Calculations on Ag2Sr3Ge4 (space group C2/m) with r2SCAN yield a V/N of 26 Å^3/atom.
With r2SCAN, we obtain for Ag4Sc2YSi4 (space group Immm) a V/N of 18 Å^3/atom.
With r2SCAN, we obtain for SrAuSn (space group P-6m2) a V/N of 27 Å^3/atom. As measured, SrAuSn (Pnma) has a volume of 25.91 Å³/atom (diffraction).
With r2SCAN, we obtain for NpSc2Li3Se6 (space group C2/m) a V/N of 22 Å^3/atom.
With r2SCAN+U, we obtain for NiNaF4 (space group P21/c) a V/N of 12 Å^3/atom.
With r2SCAN+U, we obtain for PuTlK2Cl6 (space group P21/c) a V/N of 33 Å^3/atom.
Calculations on Co8TaZrHf2 (space group R3m) with r2SCAN yield a V/N of 13 Å^3/atom.
With r2SCAN+U, we obtain for Sc4Mn3LaO12 (space group Im-3) a V/N of 11 Å^3/atom.
With r2SCAN, we obtain for HfGa2Sr3O8 (space group P-3m1) a V/N of 14 Å^3/atom.
With r2SCAN, we obtain for Mo2P3 (space group P-6m2) a V/N of 16 Å^3/atom.
Calculations on AlPtMg (space group Pnma) with r2SCAN yield a V/N of 17 Å^3/atom.
With r2SCAN, we obtain for K4Eu2UGe4O16 (space group P-1) a V/N of 16 Å^3/atom. As measured, it has a volume of 16.24 Å³/atom (296 K, diffraction).
Calculations on Cm3ReN6 (space group Cmc21) with r2SCAN yield a V/N of 15 Å^3/atom.
With r2SCAN, we obtain for Ag7Au3In2 (space group Cmmm) a V/N of 20 Å^3/atom.
Calculations on CaGeBi (space group Cmcm) with r2SCAN+rVV10 yield a V/N of 27 Å^3/atom.
With r2SCAN, we obtain for LuP3O9 (space group Cc) a V/N of 14 Å^3/atom. In experiments on it, the volume is 14.19 Å³/atom (293 K, diffraction).